Computed values

AgSmTe2 in R-3m; DFT (PBEsol); magnetic moment 1.29 Bohr magnetons per atom
MoNb2ReTe8 in P3m1; HSE06 hybrid DFT; magnetic moment 0.19 Bohr magnetons per atom
Heusler Co2SnTi, +3% (110) biaxial strain, out-of-plane dimension fixed; rSCAN; magnetic moment 0.50 Bohr magnetons per atom; vs lab value: unstrained Co2SnTi (full Heusler, Fm-3m): saturation moment per atom 0.49 μB
Pt2NiGa in P4/mmm; r2SCAN+SOC; magnetic moment 0.20 Bohr magnetons per atom
C12H11Cl3CoN6 in P-1; OFR2; magnetic moment 0.09 Bohr magnetons per atom
Ga4MnPt5 in P4/mmm; optB86b-vdW; magnetic moment 0.41 Bohr magnetons per atom
CuGa2MnPd4 in P4/mmm, under 1.5 GPa; DFT (PBEsol); magnetic moment 0.00 Bohr magnetons per atom
Se6Sn2V in C2/m, +1% axial strain in the [010] direction; HSE06+D3(BJ) (remark: doubtful: the k-mesh, or the interpolation on it, may be too coarse); magnetic moment 0.13 Bohr magnetons per atom
Cr3Hf2N6Nb in P3m1, under 5 GPa; HSE06 hybrid DFT; magnetic moment 0.62 Bohr magnetons per atom
Fe2K6O5 in Cm, +0.8% axial strain in the [001] direction; DFT (PBEsol); magnetic moment 0.00 Bohr magnetons per atom
FeMn2NiO6 in R3, in the unit cell of FeNiTi2O6; r2SCAN meta-GGA; magnetic moment 1.21 Bohr magnetons per atom
AsFeMn2 in F-43m, -1% axial strain in the [111] direction; r2SCAN meta-GGA (remark: doubtful); magnetic moment 0.75 Bohr magnetons per atom
Ti2Co3Ag2 in R3m; DFT (PBEsol); magnetic moment 0.33 Bohr magnetons per atom
cubic perovskite BaFeO3, -1.2% axial strain in the [111] direction; DFT (PBEsol); magnetic moment 0.70 Bohr magnetons per atom; vs lab value: unstrained BaFeO3 (cubic perovskite, Pm-3m): saturation moment per atom 0.7 μB (powder, in a saturating field, magnetisation)
μ-Co7Mo6, under 1.5 GPa; N12; magnetic moment 0.13 Bohr magnetons per atom
GaMgO4V in Imma; r2SCAN+rVV10; magnetic moment 0.29 Bohr magnetons per atom
FeCo3Si2 in C2/m, C2/m order with 47% unlike pairs; DFT (PBEsol); magnetic moment 0.70 Bohr magnetons per atom
NiSi2TiY2 in P-4m2; revTPSS; magnetic moment 0.17 Bohr magnetons per atom
Gd3NSn in Pm-3m; DFT (PBEsol); magnetic moment 4.24 Bohr magnetons per atom
Mo2O8TiV in Cmmm; r2SCAN meta-GGA (remark: not the ground state); magnetic moment 0.25 Bohr magnetons per atom
TiTa2VS8 in P2/m, on the lattice of HfTa2VS8; vdW-DF2; magnetic moment 0.15 Bohr magnetons per atom
Ni6Pd3Pt in Cm, Cm configuration, 36% heteroatomic pairs; DFT (PBEsol); magnetic moment 0.54 Bohr magnetons per atom
Re3S3SeTe2 in Cm; rev-vdW-DF2; magnetic moment 0.11 Bohr magnetons per atom
AlGeMn2 in P4/mmm; DFT (PBEsol); magnetic moment 0.64 Bohr magnetons per atom
MnZn in P4/mmm, in the unit cell of MnAl; r2SCAN+SOC; magnetic moment 1.75 Bohr magnetons per atom
FeGeMn in Pmmn; LDA (VWN); magnetic moment 1.54 Bohr magnetons per atom
BiIrO6Rb in P312; HSE06 hybrid DFT; magnetic moment 0.33 Bohr magnetons per atom
CrPdSe4 in P2/m; HLE17; magnetic moment 0.42 Bohr magnetons per atom
Gd4PSnTe2 in P2/m; DFT-LDA; magnetic moment 3.47 Bohr magnetons per atom
Co4AgRu5 in P4/mmm, +1% uniaxial strain along [100]; DFT (PBEsol) (remark: doubtful); magnetic moment 0.40 Bohr magnetons per atom
CuScTi in P-62m; HSE06 hybrid DFT; magnetic moment 0.42 Bohr magnetons per atom
C2CrHf4Te in P-6m2, in the unit cell of Hf4AlC2Te; DFT (PBEsol); magnetic moment 0.32 Bohr magnetons per atom